Calculated properties

- ScInCu2O4 (No. 10): PBE+U hole effective mass mh* harmonically averaged over directions 2.886 mₑ
- In3Ru (No. 136), +1.5% uniaxial strain parallel to [001]: r²SCAN hole effective mass mh* harmonically averaged over directions 0.308 mₑ, strain energy 1.240 meV per atom, tension-positive uniaxial stress 1.220 GPa
- ordered AlP0.75As0.25 (No. 38): GGA-PBE hole effective mass mh* harmonically averaged over directions 0.307 mₑ, arithmetic mean of the Voigt and Reuss shear moduli 45.12 GPa, Hill-averaged Young's modulus 113.6 GPa, νH 0.259, empirically estimated Vickers hardness 6.813 GPa
- MgZnW2O8 (P2), +2% biaxial strain in the (001) plane: r²SCAN hole effective mass mh* harmonically averaged over directions 2.478 mₑ
- cubic HfO2 (Fm-3m): r2SCAN+rVV10 hole effective mass mh* harmonically averaged over directions 0.707 mₑ, arithmetic mean of the Voigt and Reuss shear moduli 125.8 GPa, Hill-averaged Young's modulus 328.6 GPa, elastic stiffness c11 615.8 GPa, elastic stiffness c12 116.2 GPa [experiment: HfO2 (P21/c): shear modulus = 109.2 GPa (powder, sonic resonance at room temperature); HfO2 (phase not stated): Young's modulus = 220 GPa]
- NbBiLi2O6 (No. 146): GGA-PBEsol hole effective mass mh* harmonically averaged over directions 2.352 mₑ
- Mg6S5Te (No. 156): GGA-PBE hole effective mass mh* harmonically averaged over directions 0.467 mₑ
- Ag3RbO2 (No. 164): DFT-LDA hole effective mass mh* harmonically averaged over directions 0.733 mₑ
- HfZrSr2O6 (No. 38): GGA-PBEsol (remark: doubtful) hole effective mass mh* harmonically averaged over directions 1.335 mₑ
- BiLi6AgO6 (No. 166): revPBE+D3(BJ) hole effective mass mh* harmonically averaged over directions 1.782 mₑ
- Hg2Li4SiGeO8 (No. 6): GGA-PBE (remark: doubtful) hole effective mass mh* harmonically averaged over directions 1.436 mₑ
- ordered Hf0.5Zr0.5Se2, sheet, uniaxial strain of +3% parallel to the shortest primitive vector: GGA-PBEsol hole effective mass mh* harmonically averaged over directions 0.158 mₑ, strain energy 7.118 meV per atom, uniaxial membrane stress (negative in compression) 1.913 N/m